Simulation summary

ordered W₀.₅Mo₀.₅Te₁.₅S₀.₅, two-dimensional (2D) nanosheet by optB88-vdW (remark: doubtful: it includes the strain energy of another functional's geometry) -> formation energy -0.26 eV per atom
Se₂Sn in Fd-3m, cubic by PBEsol -> formation energy -0.34 eV per atom; vs observed: Se2Sn (P-3m1): formation enthalpy = -124.7 kJ/mol, or -0.4308 eV/atom (298 K)
AsIn₃PSb in Imm2, orthorhombic by MACE-MPA-0+D3(BJ) (machine-learned potential) -> formation energy -0.12 eV per atom
ordered Cd₀.₅Hg₀.₅Se₀.₅Te₀.₅ in P3m1, trigonal by PET-MAD-S 1.6 (machine-learned potential) -> formation energy -0.45 eV per atom
ordered Mg₀.₈Zn₀.₂O in Immm, orthorhombic by MACE-MPA-0 (machine-learned potential) -> formation energy -2.56 eV per atom
C₃Hf₂Ta in C2/m, monoclinic by PBEsol -> formation energy -0.92 eV per atom
Pt2S2SeTe in Cm by LDA -> formation energy -0.46 eV per atom
C54-Si₂Ti by PET-MAD-S 1.6 (machine-learned potential) -> formation energy -0.53 eV per atom; vs observed: formation enthalpy = -171 kJ/mol (solute-solvent drop calorimetry)
SiTe₃Zn in R3m, rhombohedral, two-dimensional (2D) nanosheet, 1 layer by rev-vdW-DF2 -> formation energy 0.04 eV per atom
AsMn in Pnma, orthorhombic by PBE (remark: doubtful: it includes the strain energy of another functional's geometry) -> formation energy -0.17 eV per atom; vs observed: AsMn (P63/mmc): formation enthalpy = -14 kcal/mol (298 K)
CHfSiZr in Pmc2₁, orthorhombic by PBE (remark: doubtful: it includes the strain energy of another functional's geometry) -> formation energy -0.44 eV per atom
La₄O₉Y₂ in C2/m, monoclinic by PBE -> formation energy -3.43 eV per atom
Hf3Zr2N5 in Immm by PBEsol -> formation energy -1.98 eV per atom
B₂Be₃O₆ in P4₂/mnm, tetragonal by PBE (remark: doubtful: it includes the strain energy of another functional's geometry) -> formation energy -2.30 eV per atom; vs observed: B2Be3O6 (phase not stated): formation enthalpy = -3134 kJ/mol (298 K)
Nb₂O₁₂PbSr₄Ti in P4/mmm, tetragonal by PBEsol -> formation energy -2.73 eV per atom
GeO₆PbTi₂ in I4mm, tetragonal by PBE -> formation energy -2.29 eV per atom